Calculated properties

LuAlB₂O₆ in R3̄, #148; MACE-MPA-0 (machine-learned potential); elastic stiffness c44: 74.74 GPa; Voigt-Reuss-Hill Poisson ratio ν_VRH: 0.277; polycrystalline P-wave velocity: 7.358 km s⁻¹; speed of sound (shear waves, polycrystal): 4.088 km s⁻¹; Debye temperature (elastic): 639.3 K
SrPtIn6 in P4/mmm; MACE-MPA-0 (machine-learned potential); average volume per atom: 26.9 Å^3/atom
CsGeS₃ in P1̄, #2; DFT-LDA; effective mass of electrons: 0.74 m₀
ZrTiCo₂ in Fm3̄m, #225; N12; compression modulus: 149 GPa
NiAgCu₂ in P2/m, #10; HSE12s; electronic density of states near the Fermi level (within about 0.2 eV): 0.276 states/eV per atom; average Fermi velocity: 9.365 10⁵ m/s
SnAt₂ in R3̄m, #166; AM05 (remark: doubtful: it includes the strain energy of another functional's geometry); ΔHf: -0.60 eV/atom
FeHg₂Al₃Ga₃ in P6̄2m, #189; MS-B86bl (remark: doubtful: it includes the strain energy of another functional's geometry); ΔHf: -0.03 eV/atom
C₅H₈Cl₈V₂O₅ in P2₁/c, #14; PET-OMat-S+D3(BJ) (machine-learned potential); compression modulus: 9 GPa
K₃TeO₃F₃ in R3, #146, +3% biaxial strain in the (0001) plane; HSE06+BSE; Eb (lowest direct exciton): 2.634 eV; first bright exciton energy EX: 2.989 eV
lithium carbodiimide in I4/mmm, #139, -0.5% biaxial strain in the (001) plane; PET-OMat-S (machine-learned potential); average volume per atom: 11.8 Å^3/atom [experiment: unstrained Li2CN2 (I4/mmm): volume = 11.78 Å³/atom (diffraction)]
ErCoC in P4₂/mmc, #131, -0.8% uniaxial strain along [100]; r2SCAN meta-GGA; electronic density of states near the Fermi level (within about 0.2 eV): 0.543 states/eV per atom; spin polarisation of the electronic states near the Fermi level: -41.76 %; largest on-site spin moment: 2.914 Bohr magnetons
Ge2PbC2 in C2/m; DFT-LDA (remark: doubtful: the k-mesh, or the interpolation on it, may be too coarse); electronic density of states near the Fermi level (within about 0.2 eV): 0.316 states/eV per atom
HfRh in P4/mmm, #123, on the lattice of TaRh; TM; electronic density of states near the Fermi level (within about 0.2 eV): 0.842 states/eV per atom; average Fermi velocity: 6.001 10⁵ m/s
TaWB in P4/mbm, #127; r2SCAN meta-GGA (remark: without LO-TO splitting); ω_max(Γ): 586 cm⁻¹
Ag3AuCd2O8 in P-1, -3.6% biaxial strain in the (010) plane, other dimensions held; GGA-PBEsol; computed Eg (direct): 0.945 eV
SeTe in C2/m, #12, +2% biaxial strain in the (001) plane; HSE06+D3(BJ); electronic density of states near the Fermi level (within about 0.2 eV): 0.245 states/eV per atom; average Fermi velocity: 9.065 10⁵ m/s